DFT results

BiN2F5 (Immm), +1.2% shear strain between [010] and [100] by HSE06+D3(BJ) -> calculated minimum direct band gap 4.851 eV, ΔE vs. the undeformed cell 0.048 meV per atom, shear stress component 0.060 GPa
F6Li2Sn (No. 162) by HSE06 -> calculated minimum direct band gap 7.737 eV
HfSSe (P3m1) by PBEsol0 -> calculated minimum direct band gap 2.530 eV
2H-CuO2Y (No. 194), (10-10) in-plane biaxial strain of +1.6%, no out-of-plane cell relaxation by WC -> calculated minimum direct band gap 2.537 eV
SrLa2Se2F4 (I4/mmm), on the lattice of SrLa2S2F4 by r2SCAN -> calculated minimum direct band gap 1.767 eV
AlAs6In5 (No. 115) by r2SCAN -> calculated minimum direct band gap 0.410 eV
Zn2InNO2 (Cmc21) by LDA -> calculated minimum direct band gap 0.499 eV
O6SrTa2 (No. 12), lattice fixed to that of CaTa2O6 by HISS -> calculated minimum direct band gap 6.581 eV [experimental value: unstrained O6SrTa2 (orthorhombic, Pnma): band gap = 4.4 eV]
Sc2AlN3 (Immm), -1.5% uniaxial strain along [001] by r2SCAN -> calculated minimum direct band gap 2.065 eV
AlBGa2P4 (No. 156) by PBEsol -> calculated minimum direct band gap 0.629 eV
C5Si3Ti2 (No. 44) by HSE06 -> calculated minimum direct band gap 1.883 eV
BeMgS4Zn2 (No. 156) by LDA -> calculated minimum direct band gap 2.748 eV
Be3MgS2Se2 (No. 160) by WC -> calculated minimum direct band gap 2.682 eV
rock-salt CdS, (110) in-plane biaxial strain of +1%, no out-of-plane cell relaxation by HSE06 -> calculated minimum direct band gap 2.596 eV, ΔE vs. the undeformed cell 2.297 meV per atom, mean in-plane stress (negative in compression) 1.774 GPa [experimental value: unstrained CdS (P63mc): band gap = 2.42 eV]
C2Cs2Pd (No. 164) by evGW@r2SCAN -> calculated minimum direct band gap 2.896 eV
AlSi3C3N (Pm) by PBEsol -> calculated minimum direct band gap 3.153 eV